Simulation summary

Within DFT (LDA), HfSi5Ge5C [#8] (remark: doubtful: it includes the strain energy of another functional's geometry) is found to have a formation energy per atom of 0.09 eV per atom.
Within DFT (PBE), MgCuP [#189] is found to have a formation energy per atom of -0.44 eV per atom.
titanium disilicide [#225] was studied in DFT (PBE), where its formation energy per atom equals 0.17 eV per atom. Experimentally, TiSi2 (Fddd) has a formation enthalpy of -170.9 kJ/mol (powder, high-temperature calorimetry).
Within MACE-MPA-0 (machine-learned potential), RbAgO [#129] is found to have a formation energy per atom of -0.40 eV per atom.
BaHfS2 [#160] was studied in MACE-MPA-0 (machine-learned potential), where its formation energy per atom equals -1.24 eV per atom.
Within PBE+D3(BJ), WTiS2Se2 [#187] is found to have a formation energy per atom of -0.93 eV per atom.
La3Y3TaNbS14 [#1] was studied in revTPSS (remark: doubtful: it includes the strain energy of another functional's geometry), where its formation energy per atom equals -1.75 eV per atom.
Ta2VCN2 [#38] was studied in PET-OMat-S (machine-learned potential), where its formation energy per atom equals -0.85 eV per atom.